orthorhombic Ir₂CuAgAl₄ (C222) by r2SCAN meta-GGA -> mean atomic volume 13.9 Å³/atom
NiAs-type NbS, +1.5% biaxial strain in the (10-10) plane by HSE06 hybrid DFT -> mean atomic volume 15.5 Å³/atom [measured: unstrained NbS (P63/mmc): volume = 15.42 Å³/atom (diffraction)]
tetragonal In₂AlP₂As (I4̄m2), +1.6% biaxial strain in the (001) plane by PET-OMAD-S+D3(BJ) (machine-learned potential) -> strain energy per atom 3.033 meV/atom, mean in-plane normal stress in the tension-positive convention 1.266 GPa
Ta3Cr (Immm) by GGA-PBEsol -> mean atomic volume 16.1 Å³/atom
orthorhombic TiGaSi (Cmcm), +1.2% biaxial strain in the (001) plane by HSE06 hybrid DFT -> calculated electronic band gap 0.00 eV
trigonal Ti₂Sn₃S₁₀ (P3̄m1) by HSE06+D3(BJ) -> CBM effective mass 0.80 m_0
orthorhombic La₃Zn₂Ga (Cmmm) by GGA-PBEsol -> D(E) averaged from about 0.2 eV below to about 0.2 eV above E_F 1.068 states/eV per atom, isotropic shear modulus μ (Hill approximation) 24.89 GPa, Young's modulus (Voigt–Reuss–Hill average) 64.67 GPa, direction-averaged Drude plasma frequency 4.097 eV, directionally averaged resistivity–mean free path product 12.36 10⁻¹⁶ Ω m², Voigt-Reuss-Hill Poisson ratio ν_VRH 0.299
tetragonal Rh₃CuTi₄ (P4/mmm) by r2SCAN meta-GGA -> D(E) averaged from about 0.2 eV below to about 0.2 eV above E_F 1.015 states/eV per atom
cubic Ni₂PbO₄ (Fd3̄m) by r²SCAN+rVV10 -> net magnetization 0.57 μB per atom
tetragonal NbMnGa (I4mm) by r2SCAN meta-GGA (remark: doubtful: it relaxed to a cell whose proportions differ from the given one's by over 8%) -> enthalpy of formation -0.14 eV atom⁻¹
tetragonal In₃SbSe₂ (I4/mmm), +0.8% uniaxial strain along [110] by MACE-MPA-0 (machine-learned potential) -> mean atomic volume 27.0 Å³/atom
orthorhombic Li₅NBr₂ (Immm), +3.38% shear strain between [010] and [100] by r2SCAN meta-GGA -> strain energy per atom 1.504 meV/atom, shearing stress 0.830 GPa